Simulation summary

Task: estimate the rev-vdW-DF2 result for Ge4SSeTe2 (space group Pm).
Answer: length of lattice vector a 4.313 angstrom, lattice parameter b 4.037 angstrom, lattice constant c 11.63 angstrom, density 5.462 g/cm³, average nearest-neighbor distance 2.624 angstrom and interaxial angle β in the conventional cell 99.54 deg

Task: estimate the DFT (PBEsol) result for MgLu2S4 (space group I41/amd).
Answer: length of lattice vector a 7.681 angstrom and lattice constant c 10.85 angstrom

Task: estimate the DFT (PBEsol) result for Ag substituting for Cd in LiPt6Cd (space group P4/mmm) (1 in 4).
Answer: length of lattice vector a 3.900 angstrom, lattice constant c 7.801 angstrom, avg. dopant–NN distance (12 neighbors) 2.790 angstrom and change in average atomic volume -0.393 %

Q: What does DFT (PBEsol) give for K-site Ba (BaK) in perovskite potassium nickel trifluoride (1 in 6)?
A: The length of lattice vector a is 4.017 angstrom, the avg. dopant–NN distance (12 neighbors) is 2.792 angstrom and the change in average atomic volume is 3.125 %.

Q: What does DFT (PBEsol) give for WO3 (space group Cmcm)?
A: The length of lattice vector a is 5.450 angstrom, the lattice parameter b is 5.463 angstrom and the lattice constant c is 7.506 angstrom.

Q: What does PBE+D3(BJ) give for Mo<sub>2</sub>Se<sub>3</sub>Te (space group P3m1, No. 156) (under -1.5% of biaxial strain in the (0001) plane)?
A: The length of lattice vector a is 3.281 angstrom and the lattice constant c is 13.05 angstrom.

Q: What does DFT (LDA) give for In5BN6 (space group P31m)?
A: The length of lattice vector a is 5.792 angstrom and the lattice constant c is 5.385 angstrom.

Q: What does DFT (r2SCAN) give for Hf<sub>2</sub>Al<sub>3</sub> (space group Fdd2, No. 43)?
A: The length of lattice vector a is 9.479 angstrom, the lattice parameter b is 13.74 angstrom, the lattice constant c is 5.494 angstrom, the density is 8.127 g/cm³, the average nearest-neighbor distance is 2.709 angstrom and the shortest interatomic distance d<sub>min</sub> is 2.627 angstrom.
As measured, it has a = 9.529, b = 13.763, c = 5.522 Å (on the paper's own axes) and a density of 8.036 g/cm³ (X-ray).

Q: What does PBE+D3(BJ) give for Hf<sub>3</sub>S<sub>2</sub>Se<sub>3</sub>Te (space group P3m1, No. 156)?
A: The length of lattice vector a is 3.685 angstrom and the lattice constant c is 18.31 angstrom.

Q: What does DFT (PBEsol) give for Ba5P4 (space group Pnma)?
A: The length of lattice vector a is 8.287 angstrom, the lattice parameter b is 16.42 angstrom, the lattice constant c is 8.375 angstrom, the density is 4.724 g/cm³, the average nearest-neighbor distance is 2.981 angstrom and the shortest interatomic distance d<sub>min</sub> is 2.288 angstrom.
When Ba5P4 (Pnma) is measured, a = 8.33, b = 16.503, c = 8.405 Å (diffraction, on the paper's own axes).

Task: estimate the DFT (PBE) result for Zr-site Mn (MnZr) in CsCl-type ZrRu (1 in 16).
Answer: length of lattice vector a 3.258 angstrom, avg. dopant–NN distance (8 neighbors) 2.840 angstrom and change in average atomic volume -1.092 %

Q: What does PBE+D3(BJ) give for NbWS<sub>4</sub> (space group P-6m2, No. 187)?
A: The length of lattice vector a is 3.226 angstrom and the lattice constant c is 12.01 angstrom.